Simulation summary

We ran PBEsol on Ti₂Ru₇ (Fmmm) (remark: without LO-TO splitting) and found that its highest zone-center phonon is 369 cm-1.
We ran OFR2 on TiMnPd6 (P4/mmm) (at 10 GPa) and found that its volume is 13.8 Å³/atom.
When C8H2Cl4O4 (C2/m) (at 4.5 GPa) is calculated with evGW0@r2SCAN, the computed band gap is 5.60 eV.
We ran PBEsol on RbKCdO2 (I4mm) and found that its lowest optical phonon at the zone centre (negative if imaginary) is 64.46 cm⁻¹, its mean electronic relative permittivity is 3.272, its onset of strong absorption (10 per μm) is 2.936 eV, its reflectance at 589 nm is 13.62 %, its refractive index at 589 nm is 2.170 and its extinction coefficient at 589 nm is 0.011.
When GeSe₂ (I-42d) is calculated with HSE06, the electron effective mass is 0.67 m_e.
We ran HSE06+D3(BJ) on Hf₄Au₄BiSb₃ (Fmm2) and found that its volume is 22.1 Å³/atom.
We ran PBEsol on RbCeTe₂ (R-3m) and found that its volume is 38.4 Å³/atom. When it is measured, the volume is 39.57 Å³/atom (diffraction).
When RbCrS2O8 (P-3) is calculated with r²SCAN, the volume is 13.8 Å³/atom.
When C₁₄N₂H₆TeSe (P1) is calculated with DD-RSH-CAM, the computed band gap is 2.67 eV.
We ran PET-OMAD-S (machine-learned potential) on Pd3Al (I4/mmm) and found that its shear modulus (Hill average) is 45.15 GPa, its Young's modulus (Hill average) is 124.8 GPa, its elastic constant C11 is 199.2 GPa, its elastic constant C12 is 159.3 GPa, its elastic constant C13 is 165.8 GPa and its elastic constant C33 is 214.4 GPa.
We ran r²SCAN on Au₂CuGa (Fm-3m) and found that its volume is 15.4 Å³/atom.
We ran PET-OMat-S (machine-learned potential) on Ga5Al2As3Sb4 (R3m) and found that its shear modulus (Hill average) is 31.06 GPa, its Young's modulus (Hill average) is 77.45 GPa, its elastic constant C11 is 96.00 GPa, its elastic constant C12 is 30.50 GPa, its elastic constant C13 is 25.01 GPa and its elastic constant C33 is 106.0 GPa.
We ran rVV10 on C₁₄H₈S₂ (P2₁/c) and found that its computed smallest direct gap is 2.550 eV. Experimentally, it has an optical gap of 3.25 eV (powder, absorption edge in diffuse reflectance).
When Fe₄Co₄PtNi (Amm2) (under 10 GPa) is calculated with v2-sregTM, the density of states within about 0.2 eV of the Fermi level is 0.848 states/eV per atom, the spin polarisation near the Fermi level is -41.71 % and the largest spin moment on one atom is 2.668 μB.
When MnAl₄ (I4/m) is calculated with LDA (remark: doubtful: it relaxed to a cell whose proportions differ from the given one's by over 8%), the volume is 13.5 Å³/atom.
When Pb₅HgS₆ (C2/m) (under biaxial strain of +1.6% in the (001) plane, other dimensions fixed) is calculated with HSE06, the electron effective mass is 0.23 m_e.